Computed values

| Compound | Symmetry | System | Functional | Remark | Result | measured |
|---|---|---|---|---|---|---|
| CoNb2 | I4/mcm | under biaxial strain of -3% in the (110) plane | r2SCAN+rVV10 | - | DOS within ~0.2 eV of EF 0.850 states/eV per atom; strain energy 22.92 meV per atom; mean biaxial stress (tension positive) -8.596 GPa | - |
| MoS3TaTe | P3m1 | - | HSE06+D3(BJ) | - | DOS within ~0.2 eV of EF 0.192 states/eV per atom; spin polarization ratio near the Fermi energy -74.33 %; maximum site-projected spin moment 0.374 Bohr magnetons | - |
| Cu2Ga6LaY | Amm2 | - | DFT-r2SCAN | - | DOS within ~0.2 eV of EF 0.271 states/eV per atom | - |
| AlAsNi | F-43m | - | SCAN | - | DOS within ~0.2 eV of EF 0.219 states/eV per atom; average Fermi velocity 6.103 10⁵ m/s | - |
| RbAgF5 | C2/m | - | DFT-HSE06 | doubtful: it relaxed to a cell whose proportions differ from the given one's by over 8% | DOS within ~0.2 eV of EF 0.060 states/eV per atom | - |
| Au2BiIn2Sb | R3m | - | AM05 | - | DOS within ~0.2 eV of EF 0.386 states/eV per atom | - |
| AlAsC2W4 | P-6m2 | - | DFT-HSE06 | - | DOS within ~0.2 eV of EF 0.486 states/eV per atom | - |
| D019 GeMn3 | - | -2.25% [0001] uniaxial strain | DFT-r2SCAN | - | DOS within ~0.2 eV of EF 0.691 states/eV per atom; spin polarization ratio near the Fermi energy -21.74 %; maximum site-projected spin moment 3.521 Bohr magnetons; strain energy 3.859 meV per atom; σ (uniaxial, tension positive) -4.029 GPa | unstrained GeMn3 (D0_19, P63/mmc): ordered moment 2.4 μB (for Mn, 77 K, composition Mn3.4Ge) |
| ordered PbGe0.4Si0.6 | R3m | at the lattice parameters of Sn5Ge2Si3 | DFT (LDA) | doubtful | DOS within ~0.2 eV of EF 0.339 states/eV per atom | - |
| Sr2Mn3As2O2 | I-4m2 | - | SOGGA | - | DOS within ~0.2 eV of EF 0.505 states/eV per atom; spin polarization ratio near the Fermi energy -26.03 %; maximum site-projected spin moment 3.812 Bohr magnetons | Sr2Mn3As2O2 (I4/mmm): ordered moment 3.4 μB (for Mn in the Mn₂As₂ layers, at 4 K, by neutron diffraction) |
| HfZrRh6 | P4/mmm | - | rev-vdW-DF2 | - | DOS within ~0.2 eV of EF 0.853 states/eV per atom | - |
| AlMo2Ni | Cmmm | - | PBEsol+SOC | doubtful | DOS within ~0.2 eV of EF 0.761 states/eV per atom | - |
| RuTa2 | I4/mmm | - | DFT-HSE06 | - | DOS within ~0.2 eV of EF 0.520 states/eV per atom; average Fermi velocity 5.212 10⁵ m/s | - |
| Lu3N4Ta | Cmmm | - | DFT-HSE06 | - | DOS within ~0.2 eV of EF 0.170 states/eV per atom | - |
| ordered CdS0.2Se0.6Te0.2 | R3m | - | DFT-r2SCAN | - | DOS within ~0.2 eV of EF 0.114 states/eV per atom | - |
| CGa2NTi4 | P-3m1 | - | DFT-PBEsol | doubtful: the average over energy may be far from the value at the Fermi level itself, and can even change the other way | DOS within ~0.2 eV of EF 0.411 states/eV per atom | - |